[r²SCAN+rVV10] ZnBa2Ge3 (Imm2, no. 44): computed bandgap = 0.00 eV
[HSE06+D3] ZrSe2S (P2_1/m, no. 11): computed bandgap = 1.01 eV
[G0W0 with spin-orbit coupling] RbBr3 (P2_1, no. 4): computed bandgap = 4.40 eV
[hybrid DFT (HSE06)] TlBi3O4Cl2 (Amm2): computed bandgap = 2.57 eV
[hybrid DFT (HSE06)] Ta2Bi2PbO9 (Fmm2, no. 42): computed bandgap = 3.82 eV
[an optimally tuned hybrid with spin-orbit coupling] NaGe3P3 (Pmc2_1, no. 26): computed bandgap = 1.92 eV; vs experimental value: band gap 2.06 eV (powder, diffuse reflectance)
[hybrid DFT (HSE06)] TcNa3O2N2 (Fmm2, no. 42): computed bandgap = 3.48 eV
[GW (G0W0 from r²SCAN)] SnZnNa2S4 (I-4, no. 82): computed bandgap = 3.72 eV; vs experimental value: band gap 3.1 eV (tetragonal)
[DFT (r2SCAN)] VLi3O4 (I-42m, no. 121): computed bandgap = 4.46 eV; vs experimental value: VLi3O4 (Pmn21): optical gap 3.87 eV (single crystal, UV-visible transmission edge)
[G0W0 with spin-orbit coupling] SbSI (C2/m, no. 12): computed bandgap = 1.99 eV; vs experimental value: SbSI (paraelectric, Pnma): optical gap 1.95 eV (300 K, optical absorption edge)
[hybrid DFT (HSE06)] MgLa2Si3O10 (P-1, no. 2): computed bandgap = 6.59 eV
[hybrid DFT (HSE06)] AlIBr4 (C2/c): computed bandgap = 2.35 eV